r2SCAN gives TaMoVCrC2 [P4mm] (uniaxial [110] strain of -2%) a volume of 11.3 Å^3/atom.
PET-OMat-S (machine-learned potential) gives HfAuCu [P4/nmm] a volume of 17.1 Å^3/atom.
SOGGA gives Mg4Bi2AsPO12 [Amm2] (at 1.5 gigapascals) a volume of 12.4 Å^3/atom.
HSE06 gives In3GaP3Sb [R3m] a volume of 26.4 Å^3/atom.
Experiment gives LuPd2Sn (Fm-3m) a volume of 18.34 Å³/atom (diffraction). r2SCAN predicts that LuPd2Sn [Fm-3m] has a volume of 18.5 Å^3/atom.
HSE06 gives rock-salt MgSe [Fm-3m] (-1% uniaxial strain along [111]) a volume of 20.2 Å^3/atom.
HSE06 predicts that Y6CrIn2N3 [C2/m] has a volume of 20.9 Å^3/atom.
r2SCAN+SOC predicts that Al3GaN2PAs [Cm] has a volume of 15.4 Å^3/atom.
HSE06 predicts that Sc2In2S [R-3m] has a volume of 22.5 Å^3/atom.
r2SCAN predicts that Pt4AgTiCu4 [Pmmm] ((100) biaxial strain, ε = -1.5%) has a volume of 13.9 Å^3/atom.
rev-vdW-DF2 predicts that HfTaN [Pmn21] has a volume of 14.1 Å^3/atom.
SevenNet-l3i5 (machine-learned potential) predicts that CdHgZn4S4Se2 [Cm] has a volume of 23.2 Å^3/atom.
r2SCAN+SOC gives Mg2InN [R-3m] a volume of 16.9 Å^3/atom.
vdW-DF3-opt2 gives Pb4CGe3 [P-4m2] ((001) biaxial strain, ε = -3%) a volume of 27.7 Å^3/atom.
r2SCAN gives MgCd3S3Se [P3m1] (at 2 gigapascals) a volume of 24.7 Å^3/atom.
r2SCAN+rVV10 gives Ga5AlP5As [P3m1] a volume of 20.5 Å^3/atom.
HSE06 gives Sr2NiCuSb2 [P-6m2] a volume of 25.9 Å^3/atom.
PBEsol predicts that Zr3NbV4Ge4 [I4mm] has a volume of 16.0 Å^3/atom.
r2SCAN predicts that CoNiGe2Si2 [R-3m] has a volume of 13.7 Å^3/atom.
MACE-MPA-0 (machine-learned potential) gives WNi2 [P6/mmm] a volume of 12.4 Å^3/atom.
PBEsol predicts that SrMg2N2 [P-3m1] has a volume of 14.3 Å^3/atom.
LDA predicts that In2GaPSb2 [I-4m2] has a volume of 28.7 Å^3/atom.
r2SCAN gives In2Al2N3As [C2] a volume of 15.2 Å^3/atom.
PBEsol gives ordered Mo2Si0.25Ge0.75 [P422] a volume of 14.8 Å^3/atom.
r2SCAN gives Co4AlIn2Ge [Pmmm] a volume of 13.4 Å^3/atom.
When unstrained AgAlS2 (P3m1) is measured, the volume is 18.14 Å³/atom (diffraction). PET-OMAD-S (machine-learned potential) predicts that AgAlS2 [P3m1] ((10-10) biaxial strain, ε = +1%) has a volume of 18.1 Å^3/atom.
PET-OMat-S (machine-learned potential) gives NbRh2Al3 [P4/mmm] a volume of 14.6 Å^3/atom.
LDA gives Ga2AlBP4 [I-42m] a volume of 17.3 Å^3/atom.
r2SCAN predicts that Ga3AlSb3As [Pm] has a volume of 27.4 Å^3/atom.
As measured, WN (P-6m2) has a volume of 10.23 Å³/atom (diffraction). HSE06 predicts that WN [P63mc] has a volume of 10.0 Å^3/atom.
HISS gives Zn6HgSe3Te4 [R3m] a volume of 26.8 Å^3/atom.
HSE06 gives ordered HgS0.25Te0.75 [P3m1] a volume of 33.1 Å^3/atom.